Calculated properties

| Crystal | Symmetry | Case | Functional | Volume per atom [A^3/atom] | expt. |
|---|---|---|---|---|---|
| MgInAlO4 | R3m | P = 6 GPa | PBE+D4 | 10.9 | - |
| MgCd | Pmma | - | PET-OMat-S (machine-learned potential) | 21.6 | volume = 21.31 Å³/atom (diffraction) |
| Tl2AuInCl6 | P-3m1 | - | MACE-MPA-0 (machine-learned potential) | 32.0 | - |
| barium zinc oxysulfide | Cmcm | - | MACE-MPA-0 (machine-learned potential) | 20.2 | volume = 19.47 Å³/atom (240 K, diffraction) |
| ordered Mg0.5Zn0.5O | R3m | biaxially strained by +1.2% in the (0001) plane | PET-OMAD-S (machine-learned potential) | 12.0 | - |
| 14H-silicon carbide | - | - | GFN1-xTB (tight binding) | 11.3 | volume = 10.35 Å³/atom (diffraction) |
| trigonal tellurium | P3221 | -0.8% strain applied along the [11-20] axis | PBE+D3(BJ) | 31.9 | unstrained Te (P3121): volume = 34.00 Å³/atom (diffraction) |
| Sr2TaSnO6 | P4/mmm | - | PET-OMAD-S (machine-learned potential) | 13.4 | - |